Simulation summary

| compound | space group | expt. | theory | remark | result |
|---|---|---|---|---|---|
| rhombohedral barium tin sulfide Ba3SnS4 | R3m, rhombohedral | - | r²SCAN+rVV10 | - | me* 0.86 m_e |
| orthorhombic silver zinc indium telluride AgZn2InTe4 | Pmn2_1, orthorhombic | - | DD-r²SCANH with spin-orbit coupling | - | excess of the smallest direct bandgap over the fundamental bandgap at the DD-r2SCANH level 0.00 eV |
| CsCl-type PdIn | - | superconducting temperature = 0.7 K (B2) | anisotropic Eliashberg theory in PBEsol | - | superconducting transition temperature from anisotropic Eliashberg theory 1.1 K |
| tetragonal cesium silver telluride CsAgTe | P4/nmm, tetragonal | - | r²SCAN+rVV10 | without LO-TO splitting | top zone-centre optical mode 111 1/cm |
| Li2TeCl6 | P-31m | - | the Bethe-Salpeter equation (on r²SCAN's bands) | - | total oscillator strength f_tot of the first bright exciton 0.36 per nm³; ΔEST 1102.9 meV; f_osc (first bright exciton, optimal polarization) 1.1 per nm³; Eb^BSE (lowest singlet exciton) 0.846 eV; energy offset ΔE of the lowest optically bright exciton from the lowest singlet state 0.000 meV |
| tetragonal tantalum tungsten telluride TaWTe | P4/nmm, tetragonal | - | r²SCAN, from the Fermi surface | - | mean free-carrier plasma frequency ωpl 3.70 eV |
| rhombohedral cesium rubidium lithium antimonide CsRb2Li3Sb2 | R-3m, rhombohedral | - | r²SCAN | - | ρ_calc 3.16 g/cm³; formation energy with respect to competing phases 27 meV/atom; E_coh per atom 2.13 eV atom⁻¹ |
| SnF3 | R-3 | - | r²SCAN+rVV10 | - | total magnetic moment per atom 0.00 μB/atom |
| K2MoO4 | C2/m | volume = 18.21 Å³/atom (diffraction) | r²SCAN+rVV10 | - | atomic volume 17.6 Å³ per atom |
| orthorhombic TiOCl | Pmmn, orthorhombic | density = 3.14 g/cm³ (orthorhombic) | rev-vdW-DF2 | - | ρ_calc 3.40 g/cm³; formation energy with respect to competing phases 16 meV/atom; D(EF) 0.56 per eV per atom |
| orthorhombic zirconium germanide ZrGe | Cmcm, orthorhombic | - | GGA-PBEsol | - | intrinsic (phonon-limited) resistivity along the easy transport direction at 300 K 18.68 μΩ cm; maximum-to-minimum directional resistivity ratio 1.15; resistivity due to phonon scattering at 77 K, calculated with Ziman's formula 2.78 μΩ cm; temperature coefficient of resistivity (TCR) due to electron-phonon scattering at 300 K 0.37 % per K; Drude relaxation time at 300 K 21.6 fs; ħω_p (PBEsol) 3.34 eV |
| MnAsO4 | I41md | - | r²SCAN+rVV10 | - | heat of formation -1.65 eV atom⁻¹ |